* Sr3Cu2O6 (I4/mmm), neutral O vacancy: r2SCAN change in net magnetic moment per vacancy 1.53 μ_B
* Li$_3$Ga$_3$N$_4$ (lithium gallium nitride) (R3m): HSE06 mean atomic volume 10.0 Å³/atom
* HHf$_{20}$KTe$_8$ (Pm): r²SCAN+rVV10 mass per unit volume 9.88 g/cm³, decomposition energy (negative if stable) 43 meV/atom, cohesive energy 5.73 eV per atom, density of states at the Fermi level 0.51 per eV per atom
* calcium pyroarsenate (P4$_1$2$_1$2), (100) slab: r2SCAN specific surface energy 0.87 J m-2
* Fe-Co-Rh compound FeCo$_2$Rh$_9$ (P-3m1): r2SCAN mass per unit volume 11.40 g/cm³, decomposition energy (negative if stable) 30 meV/atom, cohesive energy 5.28 eV per atom, density of states at the Fermi level 0.88 per eV per atom
* Cd2TeS (P-4m2), (112) surface: r²SCAN+rVV10 specific surface energy 0.40 J m-2
* sodium orthoniobate (P2/c): r2SCAN formation energy -2.43 eV per atom
* V$_7$CH$_3$Se$_{14}$ (P3): r²SCAN+rVV10 (remark: the magnetic order is undecided) maximum local magnetic moment 1.43 μ_B, magnetization 0.19 T, absolute DOS spin polarization at E$_F$ 64 %, magnetic energy difference ΔE = E$_{other}$ − E$_{FM}$ (lowest-energy other order) 1 meV per magnetic atom
* barium manganese arsenide (I4/mmm), elements: metals: r²SCAN+rVV10 (remark: another defect is cheaper) lowest energy change on exchanging the positions of two dissimilar atoms 5.70 eV
* CdF$_2$S$_2$Sr$_2$ (P4$_2$/nmc): G0W0@r²SCAN (with r²SCAN's spin-orbit coupling added) theoretical E$_g$^dir (G0W0+SOC) 4.12 eV, theoretical difference between the direct and fundamental band gaps (G0W0+SOC) 0.00 eV
* MgNb$_2$O$_{12}$Ta$_2$Zn (Cm): HSE06 theoretical smallest direct band-gap energy E$_g$,dir 4.14 eV
* ordered NaSe$_{0.5}$S$_{0.5}$ (P-6m2): the study of doping limits (r²SCAN+rVV10, against HSE06's band edges) lowest Fermi level attainable by p-type doping, referenced to the VBM -0.51 eV
* Ba2SeS (R-3m): HSE06 mean atomic volume 34.7 Å³/atom
* Ba$_{11}$BiCu$_6$O$_{36}$W$_6$ (P1): r²SCAN+U bulk elastic modulus 117 GPa
* Mn5Fe (Cmmm): r2SCAN mass per unit volume 6.74 g/cm³, decomposition energy (negative if stable) 38 meV/atom, cohesive energy 3.43 eV per atom, density of states at the Fermi level 0.50 per eV per atom
* W3Ni4Pd4 (C2/m), (113) surface, no spin: r2SCAN specific surface energy 2.27 J m-2
* AgMg15O16 (I4/mmm), (001) surface: r2SCAN ΔE_H* (functional used in this run) -0.91 eV
* Ba$_2$O$_9$Si$_2$Y$_2$ (P2$_1$/c): r²SCAN0 formation energy -3.50 eV per atom
* As$_7$Be$_8$MnNa$_7$O$_{32}$Si (I-4): r2SCAN mean atomic volume 11.8 Å³/atom
* chalcopyrite cadmium silicon arsenide: HSE06 theoretical smallest direct band-gap energy E$_g$,dir 1.44 eV, theoretical band-gap energy (incl. SOC) 1.39 eV [lab value: band gap = 1.55 eV (chalcopyrite, at Γ), band gap = 1.6 eV]
* CsGa$_3$Te$_4$ (cesium gallium telluride) (Cmmm): r²SCAN+rVV10 area-weighted mean surface energy from the Wulff construction 0.27 J m-2, surface area fraction of the dominant form on the equilibrium crystal shape 54 %, flatness of the equilibrium crystal shape 1.29, degree of elongation of the equilibrium particle shape 1.85, sphericity of the Wulff shape 0.84, E$_f$ of a 5 nm nanoparticle -0.514 eV per atom
* ordered Mg$_{0.25}$Zn$_{0.75}$Se (P-43m): r2SCAN mass per unit volume 4.71 g/cm³, decomposition energy (negative if stable) 14 meV/atom, cohesive energy 3.02 eV per atom
* monoclinic thallium indium disulfide: derived from a search for surface states (r²SCAN) semi-local surface gap normalised to the bulk value, E$_g$,surf/E$_g$,bulk 100 %
* antimony selenobromide (Pnma): r²SCAN+D4 mean atomic volume 29.4 Å³/atom